MoS3 in Imma was studied in PBEsol+DMFT, where its largest lasting moment of a d shell in the paramagnet equals 0.370 μB, its largest instantaneous moment of a d shell equals 1.809 μB and its mass enhancement of the quasiparticles equals 1.261. Within LAK, 3C-aluminium nitride (6 GPa) is found to have a volume of 10.2 Å³/atom. In experiments on AlN (P63mc) at ambient pressure, the volume is 10.43 Å³/atom (diffraction). Within PBEsol, Nb3Co2Al3 in P-62m (remark: without LO-TO splitting) is found to have a highest zone-center phonon of 333 cm-1. Sr2GeO2S2 in C2/m was studied in PBEsol+D3, where its lowest optical phonon at the zone centre (negative if imaginary) equals -99.24 cm⁻¹. NaYbSe2 in P63/mmc was studied in HSE06 (remark: 4f levels left out), where its calculated band gap equals 2.73 eV. In experiments on NaYbSe2 (R-3m), the band gap is 1.9 eV (optical absorption). Within r²SCAN, CdGe2 in R-3m (cell parameters taken from MgGe2) is found to have an elastic Debye temperature of 230.5 K. Lu2SeO5 in Aem2 (on the lattice of Bi2SeO5) was studied in r2SCANh, where its calculated band gap equals 5.28 eV. Within BLYP, La2Te2HF in P-6m2 is found to have an elastic Debye temperature of 265.4 K. Within vdW-DF-cx, TaP in I41md (+3% biaxial strain in the (100) plane) is found to have an energy relative to the unstrained cell of 28.10 meV/atom and a mean in-plane stress, positive in tension of 9.524 GPa. Rb3SeO4F in I4/mcm (on the lattice of K3SeO4F) was studied in CAM-B3LYP, where its calculated smallest direct gap equals 9.755 eV. B19 TiAu in Pmma (+1.5% uniaxial strain along [010], other dimensions held) was studied in r²SCAN, where its density of states within about 0.2 eV of the Fermi level equals 0.767 states/eV per atom, its mean Fermi velocity equals 3.608 10⁵ m/s, its spin polarisation near the Fermi level equals 0.59 %, its largest spin moment on one atom equals 0.916 μB, its energy relative to the unstrained cell equals 1.692 meV/atom and its uniaxial stress, positive in tension equals 2.544 GPa. In experiments on unstrained TiAu (orthorhombic Pmma), the ordered moment is 0.15 μB (for Ti, neutron diffraction). Within r²SCAN, Zn8SeTe7 in Pmm2 (+3.6% shear strain between [100] and [001]) is found to have a calculated band gap of 1.43 eV. Zn2PN3 in Cmc21 was studied in PBE0, where its calculated smallest direct gap equals 5.723 eV. SnGeSeTe in R3m (+2% (10-10) biaxial strain, out-of-plane dimension fixed) was studied in MACE-MPA-0 (machine-learned potential), where its energy relative to the unstrained cell equals 4.699 meV/atom and its mean in-plane stress, positive in tension equals 1.272 GPa. CsTaI3 in P63/mmc was studied in HSE06 (remark: doubtful: it includes the strain energy of another functional's geometry), where its formation energy equals -0.76 eV/atom. Ru2Nb2C3 in C2/m (+2% biaxial strain in the (010) plane) was studied in PBEsol, where its calculated band gap equals 0.00 eV.